Computed values

CsKH6GeO6 in R3
functional: HSE06@PBE
calculated band-gap energy: 5.77 eV

Ba2ZrTiO6 in P4/mmm, at 12 GPa
functional: DFT (PBEsol)
calculated band-gap energy: 1.93 eV
experiment: Ba2ZrTiO6 (alloy, Pm-3m) at ambient pressure: band gap 3.3 eV (diffuse reflectance)

TiPt3SSe7 in Pm, at 1 GPa
functional: DFT (r2SCAN)
calculated band-gap energy: 0.00 eV

Li3OCl in Pm-3m, +2.25% biaxial strain in the (111) plane, other dimensions held
functional: hybrid DFT (HSE06)
calculated band-gap energy: 6.33 eV